Calculated properties

When the hafnium zirconium niobium oxide HfZr2NbO8 [#38] is calculated with r2SCAN meta-GGA, the heat of formation is -3.42 eV per atom.
We ran DFT (PBE) on Zn2TeSe [P3m1] and found that its heat of formation is -0.56 eV per atom.
When GeCPb6 [#8] is calculated with PET-OMat-S (machine-learned potential), the heat of formation is 0.44 eV per atom.
We ran DFT (PBEsol) on a 2D slab of bismuth chloride and found that its heat of formation is -1.02 eV per atom.
We ran DFT (PBEsol) on HfTi3Si4 [Pm] (Pm order with 30% unlike pairs) (remark: doubtful: it includes the strain energy of another functional's geometry) and found that its heat of formation is -0.85 eV per atom.
When the indium scandium nitride InSc5N6 [#8] is calculated with DFT-LDA (remark: doubtful: it includes the strain energy of another functional's geometry), the heat of formation is -1.78 eV per atom.
We ran DFT-LDA on intermetallic CoCuAl [#216] (remark: doubtful) and found that its heat of formation is 0.20 eV per atom.
We ran rVV10 on Ge4SOSeTe [#6] and found that its heat of formation is -0.42 eV per atom.
We ran PET-OMat-S (machine-learned potential) on V2CN [#123] and found that its heat of formation is -0.75 eV per atom.
We ran r2SCAN meta-GGA on SnGeS4 [Cmmm] and found that its heat of formation is -0.16 eV per atom.
When SnCO4 [P2] is calculated with DFT (PBEsol), the heat of formation is -1.22 eV per atom.
When MnRuGa2 [P4/mmm] is calculated with DFT (PBE) (remark: doubtful: it includes the strain energy of another functional's geometry), the heat of formation is -0.17 eV per atom.
Experiment gives HfCo2 (Fd-3m) a formation enthalpy of -118 kJ/mol (by direct synthesis calorimetry). We ran DFT (PBEsol) on intermetallic HfCo2 [#227] and found that its heat of formation is -0.38 eV per atom.
We ran r2SCAN meta-GGA on ordered ReS1.5Se0.5 [#156] (remark: doubtful: it includes the strain energy of another functional's geometry) and found that its heat of formation is -0.29 eV per atom.
We ran MACE-MPA-0 (machine-learned potential) on cadmium hafnate [#221] and found that its heat of formation is -2.42 eV per atom.
We ran r2SCAN meta-GGA on TiSn2SiO8 [#156] (remark: doubtful: it includes the strain energy of another functional's geometry) and found that its heat of formation is -2.20 eV per atom.